Computed values

- trigonal SnGe2Si5 [P3m1], -1.6% biaxial strain in the (0001) plane: rev-vdW-DF2 V/N 22.2 Å^3/atom
- orthorhombic SnSiO4 [Cmmm], +1% biaxial strain in the (010) plane: DFT-PBE V/N 10.4 Å^3/atom
- hexagonal titania [P6_222]: DFT-r2SCAN V/N 19.8 Å^3/atom [experiment: TiO2 (P42/mnm): volume = 10.40 Å³/atom (diffraction)]
- rhombohedral InGa4P2Bi3 [R3m]: PET-MAD-S 1.6 (machine-learned potential) V/N 28.3 Å^3/atom